Crystal	Space group	System	Functional	Result	experimental value
B1 InAs(100) slab	-	-	DFT-r2SCAN	electron work function 4.7 eV	InAs (phase not stated): work function 4.5 eV (2e+17 carriers per cm³, 4 K, electron field emission)
Li2In	P6/mmm	compare: structure	RPBE	RPBE equilibrium volume 19.53 A^3/atom; RPBE formation energy -0.253 eV per atom	-
SrCdB8O14	Pmn21	-	DFT-r2SCAN	bulk modulus K 145 GPa	-
KTa2Mo2Si8N16(100) slab	Amm2	-	the study of adsorption in HSE06+D4 (starting from r2SCAN's structures)	adsorption energy of oxygen from HSE06 with the D4 dispersion correction 2.97 eV	-
Cd2Be3Se4S	P21	-	DFT-HSE06	theoretical band-gap energy 3.3 eV	-
ZnAl8As6Se4	C222	-	r2SCAN+rVV10	ΔEf -0.7 eV per atom	-
GaAlSe3(310) slab	Cm	-	DFT-r2SCAN	surface energy γ 0.4 J m⁻²	-
PbIn15Te8S16	Cm	-	HSEsol	theoretical fundamental gap including spin–orbit effects 1.42 eV; density 4.53 g/cm3; energy relative to competing phases 57 meV per atom	-
Tl3In(SO4)4F4	P-1	-	DFT-HSE06	theoretical band-gap energy 3.9 eV	-
ordered Ba0.5Sr0.5ThSc2PtGeN	Pmma	-	DFT-r2SCAN	G 40 GPa; elastic modulus 102 GPa	-
MoO3	I-42d	-	DFT-HSE06	theoretical band-gap energy 3.4 eV	MoO3 (Pnma): optical gap 3.1 eV (commercial sample, approximate, optical absorption edge)
CsK2Pd4Sn2	Fmm2	-	r2SCAN+rVV10	density 4.54 g/cm3; energy relative to competing phases 56 meV per atom; cohesive energy 3.36 eV per atom; electronic DOS g(EF) 0.48 per eV per atom	-
MnAg3Au2(11-2) slab	C2/m	slab: large	DFT-r2SCAN	DFT-r2SCAN adsorption energy of atomic hydrogen 0.06 eV; CO adsorption energy (r2SCAN) -0.67 eV; ΔE(H*) − ΔE(CO*) computed with r2SCAN 0.73 eV	-
TlSbSi2S6	C2/c	-	r2SCAN+rVV10	magnetic moment per atom 0.0 μB per atom	-
Ta3BeB5	R32	H at an interstitial site (H_i)	DFT-r2SCAN	E_bind (single H interstitial) -2.06 eV; volume occupied by a single inserted H atom 2.7 Å³; change in the cell's net magnetic moment due to a single hydrogen interstitial 0.00 μ_B	-
cubic SrNbO3	-	temperature: 1600	PET-MAD, by classical dynamics at 300 K	αL(300 K) from MD with a universal MLIP 10.2 ×10⁻⁶ K⁻¹	-
SrMgMo6S8	P1	-	r2SCAN+rVV10	magnetic moment per atom 0.0 μB per atom	-
GeS2	I41/a	-	DFT-HSE06	volume 46 A^3/atom	GeS2 (I-42d): volume 22.88 Å³/atom (diffraction)
Ti2SnB2	P-6m2	-	DFT-r2SCAN	G 134 GPa; elastic modulus 317 GPa	-
Na6SeS5	P321	-	DFT-HSE06	theoretical band-gap energy 2.1 eV	-
Rh5Pd2	R-3m	(0001) surface	DFT-PBEsol	surface energy γ 1.6 J m⁻²	-
CaHf2ZrN4	R-3m	-	DFT-r2SCAN	magnetic moment per atom 0.0 μB per atom	-
ZrGe8Si3Se24	P1	-	r2SCAN+rVV10	magnetic moment per atom 0.0 μB per atom	-
YGaN2	Pna21	-	HSEsol	volume 14 A^3/atom	-
Rb2GeBr4	P-1	-	DFT-r2SCAN	volume 40 A^3/atom	-
NdSiC6	P6/mmm	-	r2SCAN+rVV10	volume 12 A^3/atom	-
MnRhGe(231) slab	Ima2	slab: large	RPBE	O adsorption energy (RPBE) -0.14 eV	-
Sc9B6N4H4	P3m1	-	DFT-r2SCAN	bulk modulus K 151 GPa	-
ordered Cs0.5Rb0.5Sc3Hf2N6	P2/m	-	DFT-r2SCAN	ΔEf -1.8 eV per atom	-
Mo2Se3S4	C2	-	r2SCAN+rVV10	ΔEf -0.6 eV per atom	-
Nb2MoCN2	Amm2	-	DFT-r2SCAN	G 173 GPa; elastic modulus 436 GPa	-
ZnSi2CN2	P63mc	-	r2SCAN+rVV10	volume 10 A^3/atom	-